DFT results

| compound | symmetry | case | functional | result | expt. |
|---|---|---|---|---|---|
| cubic Pd₃SnH | Pm-3m | element: Pd | r2SCAN, harmonic | lowest optical phonon at Γ (negative if imaginary) by r2SCAN 102 cm⁻¹; highest phonon at Γ without the LO shift by r2SCAN 377 cm⁻¹; lowest phonon among the waves that double the cell (negative if imaginary) by r2SCAN 25 cm⁻¹; most imaginary phonon (negative, or 0 if there is none) by r2SCAN 0 cm⁻¹; top of the phonon spectrum by r2SCAN 503 cm⁻¹; mean phonon frequency by r2SCAN 176 cm⁻¹ | - |
| B1 BaS | - | - | r2SCAN+rVV10 | volume 32.6 Å³/atom | volume = 32.58 Å³/atom (diffraction) |
| tetragonal ThZrSb | I4/mmm | - | r2SCAN+rVV10 | theoretical band gap 0.00 eV | - |
| monoclinic SiS₂ | P2₁/c | - | r2SCAN+rVV10 | density 2.09 g/cm³; energy above competing phases -457 meV/atom; cohesive energy 4.41 eV/atom | SiS2 (Ibam): cohesive energy = 4.21 eV per atom (heats of formation); SiS2 (orthorhombic, Ibam): density = 2.04 g/cm³ |
| CaCu5-type SrCu5 | P6/mmm | - | optB86b-vdW | formation energy -0.09 eV/atom | - |
| rhombohedral CdSbP | R3m | - | r2SCAN, from the optical spectrum | plasma energy of the free electrons 6.37 eV | - |
| ZrGeSb | P4/nmm | - | r2SCAN+rVV10 | least Grüneisen parameter of a zone-centre line above 50 cm⁻¹ 1.44; highest zone-centre line's Grüneisen parameter 1.82; highest Raman-active line's slope with pressure 3.26 cm⁻¹ per GPa; highest zone-centre line's slope with pressure 3.76 cm⁻¹ per GPa; highest vibration at Γ, without the longitudinal shift 223 cm⁻¹; bulk modulus under hydrostatic pressure 108 GPa | - |
| orthorhombic YTa₂N₄ | Pnma | - | r2SCAN, intrinsic part, bands filled at 300 K | spin Hall conductivity in r2SCAN -68 ħ/e S/cm; spin Hall conductivity in r2SCAN with the spin along its own flow 63 ħ/e S/cm | - |
| Gd4Co3Ga16 | P4/mmm | - | DFT-r2SCAN | largest atomic moment 7.09 μB; magnetisation 0.00 T; size of the spin polarisation at Fermi level 0.00 %; lead of parallel spins over the best other order -17 meV per magnetic atom | - |
| NbPdSi | Pnma | (210) surface | DFT-r2SCAN | surface energy 1.97 J/m2 | - |
| monoclinic MgSc₄S₇ | Cm | - | DFT-HSE06 | theoretical band gap 1.35 eV | - |
| rhombohedral Sc₃InSe₆ | R3 | - | DFT-r2SCAN | density 4.87 g/cm³; energy above competing phases 59 meV/atom; cohesive energy 4.56 eV/atom | - |
| monoclinic Zr₃Ta₂C₅ | C2/m | - | DFT-r2SCAN | formation energy -0.92 eV/atom | - |
| trigonal CaCdSeS | P3m1 | - | TASK | theoretical excess of the least direct gap over the band gap in TASK 0.00 eV | - |
| orthorhombic ZnAlON | Pca2₁ | - | r2SCANh | electronic permittivity 3.93; lowest optical vibration at Γ 129 cm⁻¹; highest vibration at Γ, with the longitudinal shift 860 cm⁻¹ | - |
| MoPt | P4/mmm | - | DFT-r2SCAN | bulk modulus 285 GPa | - |